{"formula": "La10Ru2Br15", "sg": "P-1", "xc": "r²SCAN+rVV10", "cell volume per atom [Å^3/atom]": 34.5}
{"formula": "BaAu2BiSb", "sg": "P4/nmm", "xc": "r²SCAN+rVV10", "cell volume per atom [Å^3/atom]": 27.4}
{"formula": "CaPt6Al12", "sg": "R-3m", "xc": "r²SCAN", "cell volume per atom [Å^3/atom]": 17.0}
{"formula": "C18H10N2O2S2", "sg": "Cc", "xc": "r²SCAN+rVV10", "cell volume per atom [Å^3/atom]": 10.2}
{"formula": "Cs3As2S4", "sg": "C2/c", "xc": "r²SCAN+rVV10", "cell volume per atom [Å^3/atom]": 34.0}
{"formula": "Hf3Ru2Pd", "sg": "P4/mmm", "xc": "r²SCAN", "cell volume per atom [Å^3/atom]": 17.3}
{"formula": "LiZrPtTl", "sg": "F-43m", "xc": "r²SCAN", "cell volume per atom [Å^3/atom]": 17.6}
{"formula": "In3CrF6", "sg": "P4/mnc", "xc": "r²SCAN+U", "cell volume per atom [Å^3/atom]": 17.4}
{"formula": "Sr5Zn2", "sg": "C2/c", "xc": "r²SCAN", "cell volume per atom [Å^3/atom]": 41.8}
{"formula": "Hf3Ni", "sg": "Pm-3n", "xc": "r²SCAN", "cell volume per atom [Å^3/atom]": 18.8}
{"formula": "Ti3Ir4In", "sg": "P4/mmm", "xc": "r²SCAN", "cell volume per atom [Å^3/atom]": 15.3}
{"formula": "hafnium monoboride (HfB)", "sg": "Cmcm", "xc": "r²SCAN", "cell volume per atom [Å^3/atom]": 12.9}
{"formula": "CuZnF6", "sg": "R-3", "xc": "r²SCAN", "cell volume per atom [Å^3/atom]": 11.6}
{"formula": "NaBaGaS3", "sg": "Pnma", "experiment": "volume 24.86 Å³/atom (296 K, diffraction)", "xc": "r²SCAN", "cell volume per atom [Å^3/atom]": 25.2}
{"formula": "Ag2Sc2ZrS6", "sg": "P-31m", "xc": "r²SCAN", "cell volume per atom [Å^3/atom]": 20.6}
{"formula": "WRuIr2", "sg": "Ama2", "xc": "r²SCAN", "cell volume per atom [Å^3/atom]": 14.3}
{"formula": "Sr2Cu4SnSb3", "sg": "P-4m2", "xc": "r²SCAN", "cell volume per atom [Å^3/atom]": 22.3}
{"formula": "Sr2MgPt3As4", "sg": "P-4m2", "xc": "r²SCAN", "cell volume per atom [Å^3/atom]": 20.5}
{"formula": "ErPt4In", "sg": "F-43m", "xc": "r²SCAN", "cell volume per atom [Å^3/atom]": 18.0}
{"formula": "Ti2Ru3Al", "sg": "P4/mmm", "xc": "r²SCAN", "cell volume per atom [Å^3/atom]": 14.0}
{"formula": "FeVO3", "sg": "P21/c", "xc": "r²SCAN+U", "cell volume per atom [Å^3/atom]": 10.7}
{"formula": "Sc5TiAu6", "sg": "Immm", "xc": "r²SCAN", "cell volume per atom [Å^3/atom]": 19.1}
{"formula": "Sc2CoRh", "sg": "P4/mmm", "xc": "r²SCAN", "cell volume per atom [Å^3/atom]": 16.0}
{"formula": "manganous fluoride (MnF2)", "sg": "P42/nmc", "experiment": "MnF2 (P42/mnm): volume 13.10 Å³/atom (diffraction)", "xc": "r²SCAN+U", "cell volume per atom [Å^3/atom]": 11.7}
{"formula": "US2Cl2", "sg": "C2/m", "xc": "r²SCAN+rVV10", "cell volume per atom [Å^3/atom]": 26.6}
{"formula": "SrPuN2", "sg": "P63/mmc", "xc": "r²SCAN", "cell volume per atom [Å^3/atom]": 16.5}
{"formula": "Cs4Np3O10", "sg": "I4/mmm", "xc": "r²SCAN+U", "cell volume per atom [Å^3/atom]": 18.6}
{"formula": "C8H10K2O10", "sg": "P21/c", "xc": "r²SCAN+rVV10", "cell volume per atom [Å^3/atom]": 9.6}
{"formula": "Ba5(AsO4)2(SO4)S", "sg": "Pm", "xc": "r²SCAN", "cell volume per atom [Å^3/atom]": 17.8}
{"formula": "C10H10ClFN2OS", "sg": "P-1", "xc": "r²SCAN+rVV10", "cell volume per atom [Å^3/atom]": 10.2}
{"formula": "LaAuZnGe2", "sg": "I-4m2", "xc": "r²SCAN", "cell volume per atom [Å^3/atom]": 20.3}
{"formula": "LiNiRhO4", "sg": "Imma", "xc": "r²SCAN+U", "cell volume per atom [Å^3/atom]": 10.3}